Computed values

At the rev-vdW-DF2 level, ordered MoS<sub>0.25</sub>Se<sub>1.75</sub> (space group Pm) (uniaxial [100] strain of +2.4%, laterally clamped) shows a conduction-band effective mass of 0.81 m₀. At the LDA level, CsSrBr3 (space group P1) (remark: doubtful) shows a hole effective mass (harmonic mean over directions) of 1.701 m₀. According to PBEsol, Ta<sub>2</sub>AuPd (space group Pmmm) has a mean density of states in a window of roughly ±0.2 eV centred on E<sub>F</sub> of 0.619 states/eV per atom and an average v<sub>F</sub> of 5.499 10⁵ m/s. At the PBE level, Ge (space group Ia-3) shows a longitudinal wave velocity of the polycrystalline aggregate of 4.441 km/s, a polycrystalline shear wave velocity of 2.613 km/s and a θ<sub>D</sub> from the mean sound velocity of 307.5 K. Experiment gives Ge (Fd-3m) a longitudinal speed of sound of 5.41 km/s, a transverse speed of sound of 3.26 km/s and a Debye temperature of 373 K (calorimetric). At the GW (G0W0@PBEsol) level, wurtzite SiC shows a computed band-gap energy of 3.1 eV. Experimentally, it has a band gap of 3.2 eV (2H). According to r2SCAN, Ti<sub>9</sub>Nb (space group P-6m2) (+1.5% [0001] uniaxial strain) has a lattice parameter a of 2.916 angstrom, a unit-cell parameter c of 23.80 angstrom, a density of 4.961 g/cm^3, an average nearest-neighbor distance of 2.883 angstrom, a shortest Nb–X distance (X in the first shell) of 2.916 angstrom and a longest Nb–X distance (X = first-shell neighbor) of 3.001 angstrom. According to LDA, a sheet of GaSe (+2% in-plane biaxial strain) (remark: without LO-TO splitting) has a highest phonon wavenumber at q = 0 (without LO–TO splitting) of 309 cm^-1. According to PBEsol, a sheet of PbSe (uniaxial strain of -1% in the sheet plane, transverse to the shortest primitive vector) (remark: without LO-TO splitting) has a highest phonon wavenumber at q = 0 (without LO–TO splitting) of 170 cm^-1. According to revPBE, β-Ag<sub>2</sub>Te (space group P2<sub>1</sub>/c) (+1.6% (010) biaxial strain) (remark: doubtful) has a mean density of states in a window of roughly ±0.4 eV centred on E<sub>F</sub> of 0.075 states/eV per atom. According to PET-OMat-S (machine-learned potential), RuNi<sub>3</sub>GeSi<sub>3</sub> (space group Pm) (remark: without LO-TO splitting) has a highest phonon wavenumber at q = 0 (without LO–TO splitting) of 419 cm^-1. According to PET-OMAD-S (machine-learned potential), Ta<sub>5</sub>NbRu<sub>6</sub> (space group C2/m) (at p = 4 GPa) has a cell volume per atom of 15 A^3/atom. According to PBE, MnP-type FeAs (space group Pnma) (strained +3.6% in shear between [001] and [100]) has a computed band-gap energy of 0.0 eV. When unstrained FeAs (Pnma) is measured, the band gap is 0 eV (metallic, no gap).